First-principles data

[PBE0@PBE] ordered GeS0.5Se0.5 (P21/m): computed minimum vertical band gap = 2.197 eV; vs experiment: GeS0.5Se0.5 (alloy, Pnma): smallest direct gap 1.38 eV (polarised absorption and photoreflectance)
[r2SCAN+D3(BJ)] Hg2Zn4Se5Te (P3m1), thallium dopant on a mercury site (Tl_{Hg}) (next to 4 Se), doped with 25% thallium (remark: doubtful: the moment doesn't fit the electron count, so bands are partly filled on this k-mesh): total spin magnetic moment of the cell = 0.824 μB, largest local magnetic moment (spin contribution) = 0.146 μB